Calculated properties

Calculations on the (10-10) Sc2S3 surface (R-3c) (t_film = 3.7 Å) with DFT-HSE06 yield an electron affinity (EA) of 3.54 eV.

With DFT-r2SCAN, we obtain for the (100) MgCd2Hg2S5 surface (Imm2) (t_film = 6.2 Å) an electron affinity (EA) of 4.29 eV.

Calculations on the (110) cubic Cs2NaFeCl6 surface (t_film = 7.3 Å) with DFT-HSE06 yield an electron affinity (EA) of 4.25 eV.

Calculations on the (001) alpha-NaSbS2 surface (t_film = 8.5 Å) with DFT-r2SCAN yield an electron affinity (EA) of 3.88 eV.

Calculations on the (001) Sr2SnS3 surface (C2/c) (t_film = 11.9 Å) with DFT-HSE06 yield an electron affinity (EA) of 1.38 eV.

With HSE12, we obtain for the (11-20) Pb4CdSTe4 surface (R-3m) (t_film = 8.8 Å) an electron affinity (EA) of 3.47 eV.

Calculations on an isolated sheet of NbS2H (R3m) (1-layer slab) with DFT (LDA) yield an electron affinity (EA) of 4.54 eV.

Calculations on the (11-20) Zn5Se3Te2 surface (R3m) (t_film = 8.2 Å) with DFT-HSE06 yield an electron affinity (EA) of 3.36 eV.

Calculations on the (010) InBNP surface (Cm) (t_film = 4.5 Å) with vdW-DF2 yield an electron affinity (EA) of 4.82 eV.

With DFT (LDA), we obtain for the (100) Rb5Cl4I surface (C2/m) (t_film = 6.8 Å) an electron affinity (EA) of 2.24 eV.

Calculations on the (10-10) Pb2Sn2S3Se surface (R-3m) (t_film = 3.6 Å) with DFT-PBEsol yield an electron affinity (EA) of 4.15 eV.

With MS2, we obtain for an isolated sheet of NiCl2 (P63mc) (number of layers: 3) an electron affinity (EA) of 4.80 eV.

Calculations on the (11-20) Pb2Cd2SnSe5 surface (R-3m) (t_film = 8.4 Å) with DFT-HSE06 yield an electron affinity (EA) of 3.52 eV.

With r²SCAN+D3(BJ), we obtain for an isolated sheet of ZnPS3 (R-3) (1-layer slab) an electron affinity (EA) of 3.60 eV.

With DFT (LDA), we obtain for an isolated sheet of MoTe2 (P63mc) (number of layers: 3) (remark: doubtful) an electron affinity (EA) of 4.09 eV. Measurements on MoTe2 (P63/mmc) find an electron affinity of 4.14 eV (film, 5.6 nm, UPS valence edge combined with the Tauc gap).

With DFT-r2SCAN, we obtain for the (100) CdZnSSe surface (Pmn21) (t_film = 8.1 Å) an electron affinity (EA) of 3.83 eV.

With DFT-PBEsol, we obtain for the (11-20) surface of Ga2Al2NP3 (P3m1) (7.3 Å film) an electron affinity (EA) of 3.84 eV.

With DFT-HSE06, we obtain for the (010) BaV2O6 surface (C2/m) (t_film = 5.6 Å) an electron affinity (EA) of 3.47 eV.

Calculations on the (010) K2HgTe2 surface (C2/m) (t_film = 10.6 Å) with HISS yield an electron affinity (EA) of 2.52 eV.

Calculations on the (100) AgSbS2 surface (Pnma) (t_film = 12.4 Å) with DFT-r2SCAN yield an electron affinity (EA) of 4.84 eV.

Calculations on a neutral vacant fluorine site (Va_F) (next to 2 Ni) in a sheet of NiBi2F8 (supercell size: 33 atoms) with r²SCAN+rVV10 (remark: doubtful) yield an electron affinity (EA) of 4.61 eV.

Calculations on the (010) SrSnS2 surface (Pmn21) (t_film = 11.8 Å) with DFT-r2SCAN yield an electron affinity (EA) of 1.89 eV.

With r²SCAN+rVV10, we obtain for the (11-20) surface of HgZn2Se2Te (P3m1) (4.2 Å film) an electron affinity (EA) of 3.59 eV.

With WC, we obtain for the (100) tetragonal CsAuBr3 perovskite surface (t_film = 7.6 Å) an electron affinity (EA) of 5.06 eV.

With HSE12, we obtain for the (100) CuAl2AsSe2 surface (I-4m2) (t_film = 3.9 Å) an electron affinity (EA) of 3.49 eV.

With HSE06+D3, we obtain for a sheet of CuC4NH3I (P-1) (1 layer) an electron affinity (EA) of 3.25 eV.

Calculations on iodine at the chlorine position (I_Cl) in a sheet of HfS2Cl2 (on 1 of 12 sublattice sites) with HSE03 yield an electron affinity (EA) of 4.05 eV.

With r²SCAN+D4, we obtain for the (11-20) LuBiO3 surface (R3c) (t_film = 8.8 Å) an electron affinity (EA) of 3.21 eV.

Calculations on an isolated sheet of PdSe6I2 with rVV10 yield an electron affinity (EA) of 4.70 eV.

With DFT-PBEsol, we obtain for the (100) PbSn4Se5 surface (C2/m) (t_film = 18.3 Å) (remark: doubtful: the cells may differ in a second way, such as a distortion that only some of them made, so their differences needn't come from the stated change) an electron affinity (EA) of 4.40 eV.

With DFT-HSE06, we obtain for the (100) AcZnAsO surface (P4/nmm) (t_film = 4.1 Å) an electron affinity (EA) of 2.91 eV.

Calculations on the (001) surface of Ba5Sb4 (Cmce) (18.0 Å film) with DFT (LDA) yield an electron affinity (EA) of 1.47 eV.